Simulation summary

[OFR2] (100)-oriented Al₃Ga₂O₈ surface (C2/m), 13.5 Å thick: calculated band gap = 0.00 eV
[BLYP] BGa₂Ru₂Y (P4/mmm), iridium incorporated on the ruthenium sublattice (Ir_Ru), 1 out of 8 (remark: doubtful: it includes the strain energy of another functional's geometry): substitution energy = -0.30 eV
[HISS+SOC] (010)-oriented CuSTeY surface (P2₁/c), 11.0 Å thick: electron affinity = 4.53 eV
[r2SCAN] Pd₅Se₄ (P2₁/c): formation energy = -0.33 eV/atom
[PBEsol] NiO₆Sb₂ (P4₂/mnm): lowest optical phonon at the zone centre (negative if imaginary) = 97.94 cm⁻¹
[PBEsol] Pd₉WZn₂ (P4/mmm), indium incorporated on the palladium sublattice (In_Pd) (site 2 of 4), 1 out of 36: density of states within about 0.4 eV of the Fermi level = 0.578 states/eV per atom
[r2SCAN+SOC] Sr8Ag (I4/mmm): density of states within about 0.2 eV of the Fermi level = 1.046 states/eV per atom
[r2SCAN] Co₈N (Fm-3m), phosphorus incorporated on the nitrogen sublattice (P_N), 1 out of 4: lattice constant a = 7.250 Å, mean distance from the doped site to its 6 nearest neighbours = 2.069 Å, change in volume per atom = 3.299 %
[HSE06] S₂Zr, selenium incorporated on the sulfur sublattice (Se_S) in a sheet, 2.08% Se substitution: calculated widest gap near the Fermi level = 2.015 eV, calculated gap between filled and empty levels = 2.015 eV
[LDA] Ge₂Ta (P3₂12), tungsten incorporated on the tantalum sublattice (W_Ta), 1 out of 9 (remark: doubtful: it includes the strain energy of another functional's geometry): substitution energy = 1.07 eV
[PBEsol] MgSc2Ni (P4/mmm), Ag substituting for Mg, 1 in 8: substitution energy = -0.39 eV
[mBEEF] 4H-SZn (P6₃mc): calculated widest gap near the Fermi level = 3.053 eV, calculated gap between filled and empty levels = 3.053 eV [experiment: band gap 3.85 eV (4H)]
[LDA] ISY, selenium incorporated on the sulfur sublattice (Se_S) in a sheet, 1 out of 12: ionization potential = 6.78 eV
[PET-OMAD-S (machine-learned potential)] Cd₈Se₅Te₃ (Pm), chlorine incorporated on the selenium sublattice (Cl_Se) (site 1 of 5), 1 out of 10: substitution energy = 0.00 eV
[PBEsol] MgNi (P63/mmc): density of states within about 0.4 eV of the Fermi level = 0.768 states/eV per atom
[HISS] Y3CuZn2 (P4/mmm), (101) surface, 9.9 Å film: calculated band gap = 0.00 eV
[r2SCAN+SOC] CdCl₆InRb (P312): electron effective mass = 0.67 m_e
[r2SCAN] Cu₉Pd₂Rh (P4/mmm), platinum incorporated on the palladium sublattice (Pt_Pd), 1 out of 8: lattice constant a = 3.658 Å, lattice constant c = 11.04 Å, mean distance from the doped site to its 12 nearest neighbours = 2.598 Å, change in volume per atom = 0.083 %
[PBEsol] Al₆Cu₅Ni (Cmmm): density of states within about 0.4 eV of the Fermi level = 0.238 states/eV per atom
[r2SCAN+D3(BJ)-ATM] Pt₂Se₄Te₂V (C2/m), neutral interstitial copper (Cuᵢ), 27-atom simulation cell, with respect to the elemental phases (remark: doubtful: it includes the strain energy of another functional's geometry): formation energy = 0.28 eV
[r2SCAN+D3(BJ)] PtS2 (P63mc): volume = 19.1 Å³/atom [experiment: PtS2 (P-3m1): volume 18.26 Å³/atom (diffraction)]
[WC] AlLa₃S₇Ti (P6₃), silicon incorporated on the aluminum sublattice (Si_Al), 1 out of 4 (remark: doubtful: it includes the strain energy of another functional's geometry): substitution energy = 1.43 eV
[LDA] IrPd₂Sn₄, (10-11) surface slab, thickness ≈ 11 Å, indices referred to the ordered cell: density of states within about 0.2 eV of the Fermi level = 0.512 states/eV per atom
[r2SCAN] (010)-oriented CNTa₄ surface (C2/m), 7.7 Å thick: density of states within about 0.2 eV of the Fermi level = 0.624 states/eV per atom
[r2SCAN] (11-20)-oriented CdS₂Te₂Zn₃ surface (P3m1), 10.3 Å thick: surface energy = 0.27 J/m2
[r2SCAN+rVV10] BMg₂Ni₃ (R-3m), neutral nickel vacancy (V_Ni), 24 atoms/cell: density of states within about 0.4 eV of the Fermi level = 0.499 states/eV per atom
[TM] In₃MgPd₃ (R-3m), silver incorporated on the indium sublattice (Ag_In), 1 out of 12: density of states within about 0.4 eV of the Fermi level = 0.393 states/eV per atom
[HSE06] Au₂Cu₂In₅Ni₆ (P3m1): density of states within about 0.4 eV of the Fermi level = 0.367 states/eV per atom
[r2SCAN] AsAuCaO₆Sr (Cm) (remark: doubtful): hole mass (harmonic mean over directions) = 3.345 m_e
[PBEsol] Ga3AlAs2Sb2 (C2): calculated widest gap near the Fermi level = 0.479 eV, calculated gap between filled and empty levels = 0.479 eV
[optB88-vdW] (010)-oriented Au₄HfSc surface (C2/m), 3.5 Å thick: work function = 4.54 eV
[r2SCAN] LaAu5Ga2Sn (P4/mmm): lattice constant a = 4.544 Å, lattice constant c = 8.791 Å